According to HSE06 hybrid DFT, tetragonal MnAuCaSi2 in I-4m2 (remark: without LO-TO splitting) has a highest Γ-point phonon frequency of 428 cm^-1.

At the BEEF-vdW level, BaCaAg2As2 in P-3m1 (+1% biaxial strain in the (11-20) plane) (remark: without LO-TO splitting) shows a highest Γ-point phonon frequency of 176 cm^-1.

At the DFT-LDA level, hexagonal CoTe in P6_3/mmc (remark: without LO-TO splitting) shows a highest Γ-point phonon frequency of 257 cm^-1.

At the DFT-LDA level, cubic AlNiRuSc in F-43m (remark: without LO-TO splitting) shows a highest Γ-point phonon frequency of 322 cm^-1.

According to DFT (PBEsol), trigonal HgMn2Mg3Te6 in P3m1 (remark: not the ground state; without LO-TO splitting) has a highest Γ-point phonon frequency of 273 cm^-1.

According to PET-OMat-S (machine-learned potential), monoclinic Zn2PbCs2Se3S in Cm (remark: without LO-TO splitting) has a highest Γ-point phonon frequency of 232 cm^-1.

At the DFT (PBEsol) level, cubic GaCuGe in F-43m (remark: without LO-TO splitting) shows a highest Γ-point phonon frequency of 190 cm^-1.

At the HSE06 hybrid DFT level, 2H-NiBaO3 in P6_3/mmc (uniaxial strain ∥ [0001]: -2%) (remark: without LO-TO splitting) shows a highest Γ-point phonon frequency of 680 cm^-1.

At the PET-MAD-S 1.6 (machine-learned potential) level, monoclinic AlInSc2N4 in C2/m (uniaxial strain ∥ [100]: -2.4%) (remark: without LO-TO splitting) shows a highest Γ-point phonon frequency of 695 cm^-1.

According to DFT (PBEsol), hexagonal Al2Ti3Zr3Si in P-62m (remark: without LO-TO splitting) has a highest Γ-point phonon frequency of 390 cm^-1.

At the DFT (PBEsol) level, InSi2 in R-3m (remark: without LO-TO splitting) shows a highest Γ-point phonon frequency of 427 cm^-1.

According to HSE06 hybrid DFT, tetragonal HgPd3 in I4/mmm (remark: without LO-TO splitting) has a highest Γ-point phonon frequency of 187 cm^-1.

At the r2SCAN meta-GGA level, Ga2S2Te in I41md (+1.5% biaxial strain in the (110) plane, other dimensions held) (remark: without LO-TO splitting) shows a highest Γ-point phonon frequency of 375 cm^-1.

At the PET-MAD-S 1.6 (machine-learned potential) level, monoclinic Cu2GeS3 (uniaxial strain ∥ [001]: +0.8%) (remark: without LO-TO splitting) shows a highest Γ-point phonon frequency of 385 cm^-1.

At the SevenNet-0 (machine-learned potential) level, CaGeIn4Se8 in R3m (remark: without LO-TO splitting) shows a highest Γ-point phonon frequency of 240 cm^-1.

According to PBEsol0, rhombohedral Al4C3 in R-3m (+5.4% [0001]/[11-20] shear strain) (remark: without LO-TO splitting) has a highest Γ-point phonon frequency of 899 cm^-1. Measurements on Al4C3 (R-3m) find a highest zone-centre phonon of 864 cm⁻¹ (the highest of six Raman-active modes, at room temperature, by Raman spectroscopy, on a powder).